* W2MoS9 [Cmmm], at 0.5 GPa: LDA density of states within about 0.4 eV of the Fermi level 0.625 states/eV per atom
* YAlO3 [R32], +2.4% uniaxial strain along [1-100]: r2SCAN volume 11.5 Å³ per atom [measured: unstrained YAlO3 (P63/mmc): volume 12.34 Å³/atom (diffraction)]
* B2 CoAl [Pm-3m]: r2SCAN density of states within about 0.2 eV of the Fermi level 0.359 states/eV per atom, mean Fermi velocity 3.278 10⁵ m/s
* InGa3Al2N6 [Cm], -1% biaxial strain in the (001) plane: HSE06@PBE calculated smallest direct gap 2.900 eV
* RbLaS2 [R-3m]: HSE06@PBE calculated band gap 3.53 eV [measured: RbLaS2 (R-3m): band gap 3.84 eV (doped, band edge in photoluminescence excitation)]
* Zr2Nb3C2N3 [R3m]: r2SCAN lattice constant a 3.201 Å, lattice constant c 38.99 Å, density 7.592 g/cm³, mean distance to the nearest neighbour 2.235 Å, shortest distance from Nb to its first shell of neighbours 2.196 Å, longest distance from Nb to its first shell of neighbours 2.312 Å
* Ba2PbTiO6 [P4/mmm], at 8 GPa: HSE06 calculated band gap 2.24 eV
* TiNbCN [Cm], -1.5% biaxial strain in the (001) plane: r2SCAN longest distance from Ti to its first shell of neighbours 2.189 Å, strain normal to the (001) plane 1.014 %